| compound | space group | system | theory | remark | result | experiment |
|---|---|---|---|---|---|---|
| α-Mg3Sb2 | - | - | DFT (PBEsol) | doubtful: the gap is so narrow that the bands may be crossed or inverted | calculated bandgap 0.08 eV | band gap = 0.82 eV (α, 298 K) |
| orthorhombic Ti2NbVO8 | No. 71 | -0.8% biaxial strain in the (010) plane | DFT (PBEsol) | - | volume 10.4 A^3/atom | - |
| hexagonal HfMn6Sn6 | No. 191 | - | DFT (r2SCAN) | - | magnetic moment 1.58 μB per atom | - |
| orthorhombic ordered Hf0.75Ti0.25O2 | No. 71 | - | DFT (LDA) | - | unit cell dimension a 6.215 Å; b 6.651 Å; lattice parameter c 6.654 Å; mass per unit volume 8.589 g/cm3; mean nearest-neighbor separation 1.987 Å | - |
| monoclinic Rb2Ti3CrO9 | No. 12 | - | DFT (r2SCAN) | - | magnetic moment 0.00 μB per atom | - |
| wurtzite AlN | P63mc | - | DFT (LDA) | - | calculated lowest direct band-gap energy E_dir 4.354 eV | band gap = 6.2 eV (wurtzite, 298 K) |
| cubic Nb4C3N | No. 221 | - | RPBE | doubtful | D(E) averaged from about 0.2 eV below to about 0.2 eV above E_F 0.400 states/eV per atom | - |
| CaNi2F8 | I422 | - | PBE+U | - | volume 13.4 A^3/atom | - |
| SiO2 | I41/amd | +1.5% biaxial strain in the (100) plane | revPBE | - | E_strain 5.328 meV per atom; average in-plane normal stress (+ tensile, − compressive) 6.325 GPa | - |
| Zn2SeTe | P3m1 | - | PBE+rVV10L | - | frequency of the lowest Γ-point optical mode (negative values denote imaginary frequencies) 40.76 1/cm | - |
| monoclinic SiGeN2O | No. 9 | +1% uniaxial strain along [100] | DFT (PBE) | - | calculated bandgap 3.57 eV | - |
| rhombohedral InAlAsCl | No. 160 | - | rev-vdW-DF2 | - | hole conductivity effective mass (directional harmonic mean) 0.750 m_e | - |
| MgZn2O3 | P3m1 | - | MACE-MPA-0 (machine-learned potential) | - | formation energy -1.97 eV per atom | - |
| orthorhombic SrLuNi2O5 | No. 51 | - | PBE+U | - | largest single-site spin moment (m_max) 1.590 Bohr magnetons | - |
| MgTi4O8 | R-3m | +1.5% biaxial strain in the (0001) plane | DFT (PBEsol) | - | D(E) averaged from about 0.4 eV below to about 0.4 eV above E_F 0.328 states/eV per atom; E_strain 4.899 meV per atom; average in-plane normal stress (+ tensile, − compressive) 4.757 GPa | - |
| orthorhombic ordered Mg0.25Zn0.25Cd0.5O | No. 36 | -2.4% biaxial strain in the (010) plane | DFT (PBEsol) | - | volume 13.6 A^3/atom | - |
| Zn2SnSiO6 | R3 | - | rigid-ion Morse (force field) | - | arithmetic mean of the Voigt and Reuss shear moduli 67.83 GPa; Young's modulus (Voigt–Reuss–Hill average) 178.2 GPa; stiffness matrix element C11 325.8 GPa; stiffness matrix element C12 140.7 GPa; stiffness matrix element C13 67.97 GPa; stiffness matrix element C33 256.1 GPa | - |
| rhombohedral TaWC2 | No. 166 | -0.8% uniaxial strain along [1-100] | DFT (PBEsol) | - | mean transverse normal strain 0.227 % | - |
| monoclinic NbBr4 | No. 12 | +3% biaxial strain in the (100) plane | PBE0 | - | calculated bandgap 2.45 eV | - |
| monoclinic ordered InGa0.5Al0.5S3 | No. 8 | - | DFT (r2SCAN) | - | electron effective mass m* 0.19 m_e | - |
| In2Ga2P3As | Pmm2 | -1% uniaxial strain along [100] | DFT (PBEsol) | - | hole conductivity effective mass (directional harmonic mean) 0.119 m_e; E_strain 0.797 meV per atom; σ_uniaxial (tensile > 0) -1.051 GPa | - |
| wurtzite HgTe | P63mc | - | DFT (PBEsol) | - | mass per unit volume 7.866 g/cm3; mean nearest-neighbor separation 2.821 Å; unit cell dimension a 4.603 Å; lattice parameter c 7.553 Å; ⟨d_NN⟩ (Hg site, 4-fold coordination) 2.823 Å | HgTe (coloradoite, F-43m): density = 8.07 g/cm³ (natural mineral, specific gravity) |
| Bi2AsSb3Se4Te5 | - | sheet | r²SCAN+D4 | doubtful | ionisation energy 5.05 eV | - |
| D022 NbPd3 | I4/mmm | - | PET-OMat-S (machine-learned potential) | - | volume 15.7 A^3/atom | volume = 14.90 Å³/atom (diffraction) |
| trigonal ordered In0.5Ga0.5S0.25Se0.75 | No. 156 | +2% biaxial strain in the (0001) plane | PBE+D3(BJ) | - | unit cell dimension a 3.928 Å; lattice parameter c 15.94 Å; mass per unit volume 4.975 g/cm3; mean nearest-neighbor separation 2.559 Å; shortest Se nearest-neighbour distance 2.525 Å; maximum first-shell Se–neighbour separation r_max 2.634 Å | - |
| SiGe | I-4m2 | - | DFT (PBE) | - | formation energy 0.32 eV per atom | - |
| w-BN | - | -2% biaxial strain in the (11-20) plane | DFT (PBEsol) | - | volume 5.7 A^3/atom | unstrained BN (F-43m): volume = 5.91 Å³/atom (diffraction) |
| hexagonal ordered W0.5Mo0.5S2 | No. 187 | +3% biaxial strain in the (0001) plane, other dimensions held | PBE0 | - | calculated bandgap 1.54 eV | unstrained W0.5Mo0.5S2 (alloy, P63/mmc): band gap = 1.4 eV (photoluminescence at ambient conditions) |
| monoclinic Ta3W2Ru5 | No. 10 | +1% biaxial strain in the (001) plane | DFT (PBE) | - | maximum first-shell Ru–neighbour separation r_max 3.122 Å; out-of-plane strain normal to (001) -1.023 % | - |
| orthorhombic Li2MnNbO4 | No. 74 | - | DFT (PBE) | - | unit cell dimension a 5.869 Å; b 6.156 Å; lattice parameter c 8.958 Å; mass per unit volume 4.632 g/cm3; mean nearest-neighbor separation 2.084 Å; shortest O nearest-neighbour distance 2.012 Å | - |
| rhombohedral RuNi3Si4 | No. 146 | - | PET-OMat-S (machine-learned potential) | - | formation energy -0.50 eV per atom | - |
| orthorhombic Rh2NiCu2 | No. 71 | - | WC | - | D(E) averaged from about 0.2 eV below to about 0.2 eV above E_F 1.371 states/eV per atom | - |